Calculated properties

LC-ωPBE predicts that CaMg<sub>2</sub>Bi<sub>2</sub> (space group P-3m1) (cell and ions relaxed in r2SCAN+rVV10) has a calculated least direct gap of 4.80 eV.

G0W0 from PBE gives hexagonal perovskite Ba<sub>5</sub>Ta<sub>4</sub>O<sub>15</sub> (r²SCAN-relaxed geometry) a calculated least direct gap of 4.95 eV.

LC-ωPBE predicts that NaAsSe<sub>2</sub> (space group Pbca) (cell and ions relaxed in r2SCAN+rVV10) has a calculated least direct gap of 5.89 eV. Measurements on NaAsSe2 (Pc) find a band gap of 1.75 eV (powder, optical absorption edge).

HSEsol predicts that CaTi2O4-type MgCr<sub>2</sub>O<sub>4</sub> has a calculated least direct gap of 4.10 eV. In experiments on MgCr2O4 (Fd-3m), the band gap is 3.47 eV (nanostructure, UV-vis absorbance).

PBE0 gives orthorhombic LaInO<sub>3</sub> a calculated least direct gap of 5.06 eV.

PBE0 gives Pd(IO<sub>3</sub>)<sub>2</sub> (space group Pbca) (cell and ions relaxed in r2SCAN+rVV10) a calculated least direct gap of 3.79 eV.

PBE0 predicts that KCu3S2 (space group C2/m) has a calculated least direct gap of 2.26 eV. Experiment gives it a band gap of 1.46 eV (powder, UV-vis absorption).

revTPSS gives Ba3Er2P4S16 (space group Pbcn) (remark: 4f levels left out) a calculated least direct gap of 2.51 eV.